Computed values

With GW (G₀W₀@PBE), we obtain for ordered Na₀.₅Li₀.₅S (#156) (+1.5% (0001) biaxial strain) a theoretical min. direct gap of 2.863 eV.

With r2SCAN, we obtain for cubic caesium hexafluoroaluminate (uniaxial strain ε = -1% along [110]) a theoretical min. direct gap of 7.402 eV.

With HSE06, we obtain for ordered ZnS₀.₅Te₀.₅ (#156) a theoretical min. direct gap of 1.279 eV.

With HSE06, we obtain for ordered Na₀.₅Li₂.₅Bi (#156) (using the NaLi₅Sb₂ cell parameters) a theoretical min. direct gap of 1.242 eV.

With HSE06@PBE, we obtain for cubic pyrochlore yttrium digermanate (under uniaxial strain of +2.4% in the [111] direction, other dimensions fixed) a theoretical min. direct gap of 4.854 eV.

With HSE06@PBE, we obtain for InAlO3 (R32) (-1% biaxial strain in the (10-10) plane) a theoretical min. direct gap of 4.614 eV.

With GW (G₀W₀@PBEsol), we obtain for InGa₄AlP₆ (#146) a theoretical min. direct gap of 2.058 eV.

With r2SCAN+D3(BJ), we obtain for Bi₂SSeTe (#160) a theoretical min. direct gap of 0.384 eV.

With HSE06@PBE, we obtain for W₂Mo₂S₇Se (#156) (at p = 1 GPa) a theoretical min. direct gap of 1.710 eV.

Calculations on Sn₂GeSiO₈ (#6) with HSE06@PBE yield a theoretical min. direct gap of 3.344 eV.

Calculations on SrYbMg₄Sb₄ (#10) with r2SCAN+rVV10 (remark: 4f levels left out) yield a theoretical min. direct gap of 0.997 eV.

Calculations on GaBP₂ (#115) (at p = 10 GPa) with PBE (remark: doubtful: the gap is so narrow that the bands may be crossed or inverted) yield a theoretical min. direct gap of 0.555 eV.

With LDA, we obtain for Cs₂TiF₆ (cesium hexafluorotitanate(IV)) (#164) a theoretical min. direct gap of 5.131 eV.

Calculations on ZrTiO4 (Cmmm) (+0.75% shear strain between [100] and [001]) with HSE06 yield a theoretical min. direct gap of 3.798 eV. In experiments on unstrained ZrTiO4 (alloy, Pbcn), the band gap is 3.65 eV (diffuse reflectance at room temperature).

With GW (G₀W₀@LDA), we obtain for CaMg₂Bi₂ (#164) a theoretical min. direct gap of 1.055 eV.

Calculations on CaMg2Sb2 (P-3m1) with GW (G₀W₀@PBE) yield a theoretical min. direct gap of 2.047 eV.

With PBE+D3(BJ), we obtain for ordered GaSe₀.₅S₀.₅ (#187) a theoretical min. direct gap of 1.074 eV.

With HSE06@PBE, we obtain for ordered Ga₀.₂₅Al₀.₇₅N (#215) (-2% (001) biaxial strain) a theoretical min. direct gap of 4.570 eV. Experiment gives Ga0.25Al0.75N (alloy, P63mc) a band gap of 5.2 eV (film, doped, 295 K, photoluminescence).

With r2SCAN+D3(BJ), we obtain for a 2D form of GaSe (gallium monoselenide) a theoretical min. direct gap of 2.668 eV.

With HSE06@PBE, we obtain for KLaSn₂O₆ (#121) a theoretical min. direct gap of 3.367 eV.

Calculations on BaSnF₆ (barium hexafluorostannate) (#148) with LDA yield a theoretical min. direct gap of 5.680 eV.

Calculations on jadeite (NaAlSi2O6) (C2/c) (-1.5% biaxial strain in the (001) plane) with PBE yield a theoretical min. direct gap of 5.422 eV.

With HSEsol, we obtain for Na2O (Pn-3m) a theoretical min. direct gap of 1.801 eV.

With PBE0@PBE, we obtain for GaS (gallium monosulfide) (#160) (uniaxial strain ε = +2.4% along [0001]) a theoretical min. direct gap of 3.353 eV. Measurements on unstrained GaS (P63/mmc) find a smallest direct gap of 2.92 eV (modulated reflectance at room temperature).